{"compound": "InAlSb2", "space_group": "I-42d", "system": "(110) surface", "method": "r²SCAN+rVV10", "surface energy [J/m2]": 0.7}
{"compound": "ZrGa2Al", "space_group": "I4/mmm", "system": "(101) surface", "method": "r2SCAN meta-GGA", "surface energy [J/m2]": 1.3}
{"compound": "monoclinic Hf12Sc16CsB6S24", "space_group": "P2/m", "method": "r²SCAN+rVV10", "theoretical band gap [eV]": 0.0}
{"compound": "orthorhombic InBaKP2", "space_group": "Pbcm", "method": "r²SCAN+rVV10", "mean surface energy of the equilibrium shape [J/m²]": 0.47, "share of the equilibrium shape on its main form of face [%]": 43, "flatness of the equilibrium shape": 1.55, "elongation of the equilibrium shape": 1.29, "sphericity of the equilibrium shape": 0.86, "formation energy of a 5 nm particle [eV per atom]": -0.668}
{"compound": "Ti5Ta2Re3Ni2Cu6", "space_group": "P4/mmm", "method": "r2SCAN meta-GGA", "spin polarisation of the current, negative for the minority spin [%]": -11, "lowest plasma frequency of any direction [eV]": 1.81, "highest plasma frequency of any direction [eV]": 3.65, "resistivity times mean free path [10⁻¹⁶ Ω m²]": 20.7, "resistivity times mean free path, along the best axis [10⁻¹⁶ Ω m²]": 15.5, "resistivity times mean free path, along the worst axis [10⁻¹⁶ Ω m²]": 62.3}
{"compound": "monoclinic V3TlO8", "space_group": "P2_1/m", "method": "HSE06 hybrid DFT", "theoretical least direct gap [eV]": 2.62}
{"compound": "hexagonal Al3MgY5", "space_group": "P6_3/mcm", "method": "r2SCAN meta-GGA", "mean energy of a set of vacancies [eV]": 1.27}
{"compound": "Ca3B2N4", "space_group": "Pm-3m", "method": "r2SCAN meta-GGA", "volume [Å³/atom]": 14}
{"compound": "orthorhombic barium disilicate", "method": "an estimate of Ce³⁺'s light (r²SCAN+U ΔSCF and a learned potential's force constants)", "estimated Stokes shift of Ce³⁺ [eV]": 0.23, "estimated width of each of Ce³⁺'s two emission bands at 300 K [meV]": 192}
{"compound": "triclinic BiGe7O15F", "space_group": "P1", "method": "HSE06 hybrid DFT", "theoretical least direct gap [eV]": 4.95, "density [g/cm³]": 3.93, "energy above competing phases [meV/atom]": 71}
{"compound": "YAu3", "space_group": "Cmcm", "system": "(111) surface", "method": "r2SCAN meta-GGA", "work function [eV]": 3.9}
{"compound": "cubic MoTl4O5", "space_group": "P2_13", "method": "the study of doping limits (r²SCAN, against HSE06's band edges)", "n-type doping limit below the conduction-band bottom [eV]": 0.93}
{"compound": "tetragonal Ir2TcW", "space_group": "P4/mmm", "method": "r2SCAN meta-GGA", "spin polarisation of the current, negative for the minority spin [%]": -15, "lowest plasma frequency of any direction [eV]": 6.05, "highest plasma frequency of any direction [eV]": 6.77, "resistivity times mean free path [10⁻¹⁶ Ω m²]": 8.2, "resistivity times mean free path, along the best axis [10⁻¹⁶ Ω m²]": 7.9, "resistivity times mean free path, along the worst axis [10⁻¹⁶ Ω m²]": 8.4}
{"compound": "monoclinic Hg2AgBa2CsTe2Se2F2", "space_group": "Cm", "method": "r2SCAN meta-GGA", "bulk modulus [GPa]": 28}
{"compound": "monoclinic ordered Bi2Se2.5S0.5", "space_group": "C2/m", "method": "r²SCAN+rVV10", "shear modulus [GPa]": 20, "Young's modulus [GPa]": 51}
{"compound": "trigonal Nd18K2Te21", "space_group": "P-3", "method": "r²SCAN+rVV10", "bulk modulus [GPa]": 54}
{"compound": "cubic TiCo2Si", "space_group": "Fm-3m", "method": "r2SCAN meta-GGA", "largest atomic moment [μB]": 1.17, "magnetisation [T]": 0.50, "size of the spin polarisation at Fermi level [%]": 100, "lead of parallel spins over the best other order [meV per magnetic atom]": 145, "lab value": "saturation moment per atom = 0.4725 μB (polycrystal, 2 K, SQUID-VSM saturation magnetization)"}
{"compound": "triclinic Zr5Y2O13", "space_group": "P-1", "method": "HSE06 hybrid DFT", "theoretical band gap [eV]": 5.6}
{"compound": "orthorhombic ZnSrSe2", "space_group": "Pnma", "system": "(102) facet", "method": "r2SCAN meta-GGA", "surface energy [J/m2]": 0.5}
{"compound": "tetragonal SnHgAg2Te4", "space_group": "P-42m", "method": "DFT (PBEsol)", "net magnetic moment [μB/atom]": 0.0}
{"compound": "Ba3LaPd4", "space_group": "P21/m", "method": "r2SCAN meta-GGA", "net magnetic moment [μB/atom]": 0.0}
{"compound": "tetragonal GdLi31PO8Cl15", "space_group": "P4mm", "method": "r2SCAN meta-GGA", "formation energy [eV/atom]": -2.0}
{"compound": "α-samarium sesquisulfide", "method": "r2SCAN meta-GGA", "formation energy [eV/atom]": -2.4, "lab value": "Sm2S3 (phase not stated): formation enthalpy = -1058 kJ/mol (298.15 K)"}
{"compound": "KNaGa2O4", "space_group": "I-4", "method": "HSE06 hybrid DFT", "theoretical least direct gap [eV]": 4.59, "theoretical band gap with spin-orbit coupling [eV]": 4.59, "density [g/cm³]": 3.88, "energy above competing phases [meV/atom]": 33}
{"compound": "rhombohedral CoNiO2", "space_group": "R-3m", "method": "r²SCAN+U", "bulk modulus [GPa]": 204}
{"compound": "orthorhombic CuPS", "space_group": "Pna2_1", "method": "r2SCAN meta-GGA", "net magnetic moment [μB/atom]": 0.0}
{"compound": "Li2ZnSi", "space_group": "P63/mmc", "method": "r2SCAN meta-GGA", "formation energy [eV/atom]": -0.3}
{"compound": "B8 baria", "method": "r²SCAN+rVV10", "shear modulus [GPa]": 31, "Young's modulus [GPa]": 82, "lab value": "BaO (Fm-3m): shear modulus = 35.4 GPa"}
{"compound": "BiSbO3", "space_group": "Pna21", "method": "r2SCAN meta-GGA", "volume [Å³/atom]": 18}
{"compound": "monoclinic Hf6RbN8", "space_group": "P2/m", "method": "r2SCAN meta-GGA", "volume [Å³/atom]": 15}
{"compound": "Y2S3", "space_group": "Pnma", "method": "r2SCAN meta-GGA", "density [g/cm³]": 4.20, "cohesive energy [eV/atom]": 5.81, "lab value": "Y2S3 (P21/m): cohesive energy = 5.91 eV per atom (heats of formation); Y2S3 (δ, P21/m): density = 3.87 g/cm³"}
{"compound": "CaLaAlGeO6", "space_group": "R3", "system": "interstitial H", "method": "r2SCAN meta-GGA", "binding energy of one added H atom [eV]": -3.29, "volume that one added H atom takes up [Å³]": 14.1, "change of the cell's net moment with one H atom added [μB]": 1}